First-principles data

Task: estimate the TPSS result for a two-dimensional structure of InS (+0.75% uniaxial strain in its plane, at right angles to a shortest lattice vector).
Answer: IP 6.4 eV

When unstrained ZnS (phase not stated) is measured, the electron mass is 0.27 m_e.
Q: What does r²SCAN give for 4H-ZnS (space group P6<sub>3</sub>mc) (+1.5% biaxial strain in the (0001) plane)?
A: The average electron effective mass is 0.19 m_0.

Task: estimate the PBE result for ordered Ge<sub>0.5</sub>Si<sub>0.5</sub>C (space group P-4m2).
Answer: average volume per atom 11 Å3/atom

Q: What does PBEsol give for Te<sub>4</sub>Se<sub>5</sub> (space group P1) (+0.75% biaxial strain in the (100) plane)?
A: The lattice parameter along the a axis is 6.858 angstrom, the length of lattice vector b is 6.934 angstrom, the lattice constant c is 6.935 angstrom, the density is 6.012 g/cm³, the mean nearest-neighbour distance is 2.607 angstrom and the minimum first-shell distance around Te is 2.655 angstrom.

Q: What does PBE give for BaCuF<sub>4</sub> (space group Cmc2<sub>1</sub>) (-1.5% biaxial strain in the (001) plane)?
A: The highest spin moment of any atom is 0.725 μ_B, the strain energy is 1.955 meV per atom and the average of the two in-plane principal stresses (tension taken as positive) is -1.156 GPa.

Task: estimate the MACE-MPA-0 (machine-learned potential) result for Mn2NiCdSb2 (space group R3m).
Answer: incompressibility 42 GPa

Q: What does LDA+U give for MgGeSi2O6 (space group R3)?
A: The directional harmonic mean hole mass ⟨1/m<sub>h</sub>*⟩⁻¹ is 1.237 m_0.

Q: What does HSE06 give for Fe6AlAsN2 (space group I-42m)?
A: The highest spin moment of any atom is 2.586 μ_B.

Q: What does PBEsol give for monoclinic double perovskite Sr<sub>2</sub>NiTeO<sub>6</sub>?
A: The highest spin moment of any atom is 1.572 μ_B.

Task: estimate the PBE result for Co<sub>4</sub>Pd<sub>3</sub>Ni (space group Amm2).
Answer: calculated band gap E<sub>g</sub> 0.0 eV

Q: What does r²SCAN give for TiO<sub>2</sub> (anatase) (remark: doubtful: it includes the strain energy of another functional's geometry)?
A: The E − E(Pnma) is -74.11 meV per atom.

In experiments on unstrained Mn3SnC (cubic antiperovskite, Pm-3m), the ordered moment is 2.5 μB (for Mn, 6 K, neutron powder diffraction).
Q: What does PBEsol give for Mn<sub>3</sub>SnC (space group Pm-3m) (+1.2% biaxial strain in the (111) plane)?
A: The electronic DOS in a window of about ±0.2 eV centered on the Fermi energy is 0.777 states/eV per atom, the electron spin polarization in an energy window around E<sub>F</sub> is -38.24 %, the highest spin moment of any atom is 1.081 μ_B, the strain energy is 4.090 meV per atom and the average of the two in-plane principal stresses (tension taken as positive) is 4.739 GPa.

Task: estimate the PBE result for a two-dimensional structure of WTeO<sub>6</sub> (remark: doubtful).
Answer: E<sub>vac</sub> − E<sub>F</sub> 9.0 eV

Task: estimate the PBE result for ScMg2Se3F (space group P-6m2) (-1.5% biaxial strain in the (0001) plane).
Answer: average volume per atom 18 Å3/atom

Task: estimate the PBE result for LiZnPS<sub>4</sub> (space group I-4) (at 1 GPa).
Answer: wavenumber of the lowest-lying optical phonon at the Brillouin zone centre (negative if imaginary) 82.43 cm-1, average electronic part of the relative permittivity 4.900, directionally averaged long-wavelength refractive index 2.213 and birefringence Δn (n<sub>e</sub> − n<sub>o</sub>) 0.027

Q: What does PBE give for Tb<sub>5</sub>Ni<sub>2</sub>Sb (space group I4/mcm)?
A: The formation enthalpy is -0.5 eV/atom.

Q: What does SevenNet-0 (machine-learned potential) give for PbSnMoO<sub>6</sub> (space group P312)?
A: The incompressibility is 77 GPa.

Q: What does PET-OMAD-S (machine-learned potential) give for CaMgW<sub>2</sub>S<sub>8</sub> (space group I-4) (remark: without LO-TO splitting)?
A: The top zone-centre optical mode is 465 cm-1.

Task: estimate the PET-OMat-S (machine-learned potential) result for ZnFeC<sub>2</sub>O<sub>6</sub> (space group R-3).
Answer: wavenumber of the lowest-lying optical phonon at the Brillouin zone centre (negative if imaginary) 161.2 cm-1

Task: estimate the r²SCAN result for Ga<sub>2</sub>NAs (space group P3m1) (+2.4% biaxial strain in the (0001) plane, other dimensions held).
Answer: strain energy 13.12 meV per atom and average of the two in-plane principal stresses (tension taken as positive) 5.003 GPa

Q: What does HSE06 give for In2PI (space group P-6m2) (at 2 GPa)?
A: The calculated band gap E<sub>g</sub> is 0.6 eV.

Q: What does PBE give for MnCoNi2 (space group Pmmm) (-0.75% uniaxial strain along [010])?
A: The average volume per atom is 11 Å3/atom.

Task: estimate the PBE+U result for K2LiCo3F12 (space group C2/m).
Answer: highest spin moment of any atom 3.260 μ_B

Experiment gives ZrOS (P213) a volume of 15.40 Å³/atom (diffraction).
Task: estimate the LDA result for ZrOS (space group P3m1).
Answer: average volume per atom 16 Å3/atom